{"compound": "triclinic Y2FeCoGe4 (yttrium iron cobalt germanide)", "space_group": "P1, triclinic", "method": "r²SCAN", "calculated VBM–CBM gap [eV]": 0.00}
{"compound": "KAuH2S2", "space_group": "Pm", "method": "r²SCAN", "mean atomic volume [Å3/atom]": 19.9}
{"compound": "rhombohedral VGaSe2 (vanadium gallium selenide)", "space_group": "R-3m, rhombohedral", "method": "PET-OMAD-S (machine-learned potential)", "remark": "without LO-TO splitting", "highest optical phonon frequency at Γ [cm-1]": 371}
{"compound": "tetragonal aluminum(II) oxide", "space_group": "P41212, tetragonal", "method": "LDA", "calculated VBM–CBM gap [eV]": 3.04}
{"compound": "hexagonal intermetallic CdAu2Ga", "space_group": "P63/mmc, hexagonal", "method": "LDA", "calculated VBM–CBM gap [eV]": 0.00}
{"compound": "tetragonal CrV2ZnN (chromium vanadium zinc nitride)", "space_group": "P4/mmm, tetragonal", "system": "keeping the CrFe2ZnN lattice", "method": "LDA", "net magnetic moment μ [μB per atom]": 0.00}
{"compound": "hexagonal intermetallic CaLaGdCu6", "space_group": "P6/mmm, hexagonal", "method": "PBEsol", "bulk modulus [GPa]": 71}
{"compound": "trigonal WMo5N3 (tungsten molybdenum nitride)", "space_group": "P3m1, trigonal", "system": "biaxially strained by +1% in the (0001) plane", "method": "HSE06", "calculated VBM–CBM gap [eV]": 0.00}
{"compound": "monoclinic C4 O2 S4", "space_group": "P21/c, monoclinic", "system": "at 1 GPa", "method": "LDA", "hole effective mass (harmonic mean over directions) [m₀]": 3.211}
{"compound": "tetragonal V4TaC5 (vanadium tantalum carbide)", "space_group": "I4/m, tetragonal", "method": "AM05", "remark": "doubtful: it includes the strain energy of another functional's geometry", "formation enthalpy [eV atom⁻¹]": -0.48}
{"compound": "monoclinic O6 Sb2 Sn1", "space_group": "C2/c, monoclinic", "system": "biaxially strained by -0.8% in the (001) plane", "method": "HSE06", "calculated minimum direct band gap [eV]": 0.378}
{"compound": "triclinic C4H6N4O3S2", "space_group": "P-1, triclinic", "system": "at 6 GPa", "method": "r2SCAN+D3(BJ)", "remark": "doubtful", "hole effective mass (harmonic mean over directions) [m₀]": 4.008}
{"compound": "monoclinic C6H6N2O4S", "space_group": "Cc, monoclinic", "system": "at 4.5 GPa", "method": "HSE06+D3", "mean atomic volume [Å3/atom]": 8.6, "measured": "C6H6N2O4S (Cc) at ambient pressure: volume 10.65 Å³/atom (291 K, diffraction)"}
{"compound": "rhombohedral Rh4 S3 Sb4 Se1", "space_group": "R3, rhombohedral", "method": "PBEsol", "remark": "doubtful", "conduction-band effective mass [m₀]": 1.32}
{"compound": "B2 CoFe", "space_group": "Pm-3m, cubic", "system": "biaxially strained by +1.5% in the (110) plane", "method": "EAM (force field)", "mean atomic volume [Å3/atom]": 11.6, "measured": "unstrained CoFe (Pm-3m): volume 11.66 Å³/atom (diffraction)"}
{"compound": "C8H8O2Te2", "space_group": "P-1", "system": "+1% biaxial strain in the (001) plane, other dimensions held", "method": "HSE06+D3", "calculated minimum direct band gap [eV]": 1.334}